First-principles data

GGA-PBE predicts that Sr2TiHfO6 (space group P4/mmm) has a volume of 13.3 Å³ per atom.
Stillinger-Weber (force field) gives Zn4SSe2Te (space group Pmm2) (uniaxial [100] strain of -1%) a volume of 23.5 Å³ per atom.
GGA-PBEsol gives GaAl2P3 (space group P3m1) a volume of 20.4 Å³ per atom.
r2SCAN+rVV10 gives ZrGeO4 (space group I-4m2) (at 6 GPa) a volume of 12.1 Å³ per atom. As measured, ZrGeO4 (I41/a) at ambient pressure has a volume of 10.41 Å³/atom (diffraction).